Computed values

## Cs2CuF4 (space group Cmce)
r2SCAN meta-GGA results
remark: without LO-TO splitting
highest phonon wavenumber at q = 0 (without LO–TO splitting): 450 cm-1

## wurtzite MnO (space group P63mc)
r2SCAN+U results
remark: without LO-TO splitting
highest phonon wavenumber at q = 0 (without LO–TO splitting): 493 cm-1
experimental value: MnO (Fm-3m): highest zone-centre phonon 267 cm⁻¹ (295 K, infrared reflectivity)

## WSe6ICl6 (space group P-1)
r2SCAN+U+rVV10 results
remark: without LO-TO splitting
highest phonon wavenumber at q = 0 (without LO–TO splitting): 374 cm-1

## La2IrO5 (space group #87)
r2SCAN meta-GGA results
remark: without LO-TO splitting
highest phonon wavenumber at q = 0 (without LO–TO splitting): 736 cm-1

## Cd3BeTe4 (space group #121)
r2SCAN+rVV10 results
remark: without LO-TO splitting
highest phonon wavenumber at q = 0 (without LO–TO splitting): 419 cm-1

## Ba3BiO6 (space group #14)
r2SCAN meta-GGA results
remark: has imaginary modes; without LO-TO splitting
highest phonon wavenumber at q = 0 (without LO–TO splitting): 571 cm-1

## Na2SnF6 (space group P42/mnm)
r2SCAN meta-GGA results
remark: without LO-TO splitting
highest phonon wavenumber at q = 0 (without LO–TO splitting): 600 cm-1

## YAg(CO3)2 (space group #15)
r2SCAN meta-GGA results
remark: without LO-TO splitting
highest phonon wavenumber at q = 0 (without LO–TO splitting): 1560 cm-1

## Sr2NiTeO6 (space group #225)
r2SCAN+U results
remark: has imaginary modes; without LO-TO splitting
highest phonon wavenumber at q = 0 (without LO–TO splitting): 779 cm-1
experimental value: Sr2NiTeO6 (C2/m): highest zone-centre phonon 762 cm⁻¹ (powder, Raman)

## La2Fe2S5 (space group #36)
r2SCAN meta-GGA results
remark: without LO-TO splitting
highest phonon wavenumber at q = 0 (without LO–TO splitting): 340 cm-1

## CsDyMo2O8 (space group #13)
r2SCAN meta-GGA results
remark: without LO-TO splitting
highest phonon wavenumber at q = 0 (without LO–TO splitting): 970 cm-1

## BaAuF4 (space group #140)
r2SCAN meta-GGA results
remark: without LO-TO splitting
highest phonon wavenumber at q = 0 (without LO–TO splitting): 459 cm-1

## BiCu3S4 (space group #31)
r2SCAN meta-GGA results
remark: without LO-TO splitting
highest phonon wavenumber at q = 0 (without LO–TO splitting): 312 cm-1

## bixbyite In2O3 (space group #206)
r2SCAN meta-GGA results
remark: without LO-TO splitting
highest phonon wavenumber at q = 0 (without LO–TO splitting): 620 cm-1
experimental value: highest zone-centre phonon 628 cm⁻¹ (cubic bixbyite, powder, 300 K, Raman scattering)

## α-BBO (BaB2O4)
r2SCAN meta-GGA results
remark: without LO-TO splitting
highest phonon wavenumber at q = 0 (without LO–TO splitting): 1531 cm-1

## Li2U3V2O15 (space group #141)
r2SCAN meta-GGA results
remark: has imaginary modes; without LO-TO splitting
highest phonon wavenumber at q = 0 (without LO–TO splitting): 935 cm-1

## CsSb2F7 (space group #15)
r2SCAN meta-GGA results
remark: has imaginary modes; without LO-TO splitting
highest phonon wavenumber at q = 0 (without LO–TO splitting): 584 cm-1

## PdF2 (space group #205)
r2SCAN meta-GGA results
remark: without LO-TO splitting
highest phonon wavenumber at q = 0 (without LO–TO splitting): 386 cm-1

## RbCr3O8 (space group #12)
r2SCAN+U results
remark: without LO-TO splitting
highest phonon wavenumber at q = 0 (without LO–TO splitting): 1031 cm-1

## wolframite-type GaNbO4
r2SCAN meta-GGA results
remark: without LO-TO splitting
highest phonon wavenumber at q = 0 (without LO–TO splitting): 826 cm-1

## BaLa2ZnS5 (space group #140)
r2SCAN meta-GGA results
remark: without LO-TO splitting
highest phonon wavenumber at q = 0 (without LO–TO splitting): 372 cm-1

## K2ReH9 (space group P-62m)
r2SCAN meta-GGA results
remark: without LO-TO splitting
highest phonon wavenumber at q = 0 (without LO–TO splitting): 2079 cm-1
experimental value: highest zone-centre phonon 1994 cm⁻¹ (powder, Raman spectroscopy)

## Al8SbAs7 (space group F-43m)
r2SCAN meta-GGA results
remark: without LO-TO splitting
highest phonon wavenumber at q = 0 (without LO–TO splitting): 394 cm-1

## BiCu3S3 (space group #19)
r2SCAN meta-GGA results
remark: without LO-TO splitting
highest phonon wavenumber at q = 0 (without LO–TO splitting): 346 cm-1
experimental value: BiCu3S3 (P212121): highest zone-centre phonon 331 cm⁻¹ (film, Raman)

## Ta3Ge (space group P42/n)
r2SCAN meta-GGA results
remark: without LO-TO splitting
highest phonon wavenumber at q = 0 (without LO–TO splitting): 284 cm-1

## NdTa7O19 (space group #188)
r2SCAN meta-GGA results
remark: without LO-TO splitting
highest phonon wavenumber at q = 0 (without LO–TO splitting): 990 cm-1

## Heusler Fe2TiSn (space group #225)
r2SCAN meta-GGA results
remark: without LO-TO splitting
highest phonon wavenumber at q = 0 (without LO–TO splitting): 259 cm-1

## δ-TaN (space group #225)
r2SCAN meta-GGA results
remark: has imaginary modes; without LO-TO splitting
highest phonon wavenumber at q = 0 (without LO–TO splitting): 395 cm-1

## Rb3UF7 (space group Cm)
r2SCAN+U results
remark: without LO-TO splitting
highest phonon wavenumber at q = 0 (without LO–TO splitting): 488 cm-1

## SrFeTi(PO4)3 (space group R3c)
r2SCAN+U results
remark: has imaginary modes; without LO-TO splitting
highest phonon wavenumber at q = 0 (without LO–TO splitting): 1221 cm-1

## CsSrTaS4 (space group P21/m)
r2SCAN+rVV10 results
remark: has imaginary modes; without LO-TO splitting
highest phonon wavenumber at q = 0 (without LO–TO splitting): 452 cm-1

## γ''-NbNi3 (space group I4/mmm)
r2SCAN meta-GGA results
remark: without LO-TO splitting
highest phonon wavenumber at q = 0 (without LO–TO splitting): 243 cm-1